Calculated properties

At the PBE0 level, cubic antiperovskite Ba3NAs (+1% uniaxial strain parallel to [111]) shows a theoretical smallest direct gap of 0.870 eV.
According to DFT-r2SCAN, Nb1 Si6 W2 (space group Fmmm) has a density of states within about 0.2 eV of the Fermi level of 0.254 states/eV per atom.
At the DFT-PBEsol level, lithium iodate (space group P63) (+3% uniaxial strain parallel to [0001]) shows a static dielectric constant of 8.6. Experiment gives unstrained LiIO3 (P63) a static permittivity of 6.6 (for longitudinal-wave transducer element).
At the DFT-PBEsol level, MgZn5O6 (space group Cm) (-3% uniaxial strain along [100]) shows a theoretical smallest direct gap of 1.064 eV.
At the DFT-PBE level, C2 Hf2 N3 Ti3 (space group Imm2) (+1% isotropic strain within the (001) plane) shows a theoretical band gap of 0.00 eV.
At the DFT-PBE level, niobium monophosphide (space group I41md) (-1% isotropic strain within the (001) plane) (remark: without LO-TO splitting) shows a highest zone-center phonon frequency of 384 cm-1. Measurements on unstrained NbP (non-centrosymmetric body-centred tetragonal (NbAs type), I41md) find a highest zone-centre phonon of 389.2 cm⁻¹ (single crystal, 300 K, polarized micro-Raman).
According to DFT-PBE, Dy2SmMn2Ge2 (space group Pbcm) has a volume of 21.4 Å³/atom.
At the DFT-PBEsol level, Si2 Sr1 Y2 (space group P4mm) (lattice parameters set to SrSc2Si2 values) (remark: doubtful) shows a density of states within about 0.2 eV of the Fermi level of 0.419 states/eV per atom.
According to DFT-PBE, Al1 In1 N4 Sc2 (space group Pmmm) (P = 5 GPa) has a mean electron effective mass of 0.27 m_e.
According to MACE-MPA-0 (machine-learned potential), Mn7Co (space group Cmmm) (remark: without LO-TO splitting) has a highest zone-center phonon frequency of 217 cm-1.
According to DFT-PBEsol, Cr1 N1 Ti3 (space group Pm-3m) (P = 1.5 GPa) (remark: doubtful) has a net magnetic moment of 0.22 μB/atom.
At the DFT-r2SCAN level, Cr1 P1 Ti1 (space group P-62m) (P = 5 GPa) shows a change in volume of -2.172 %.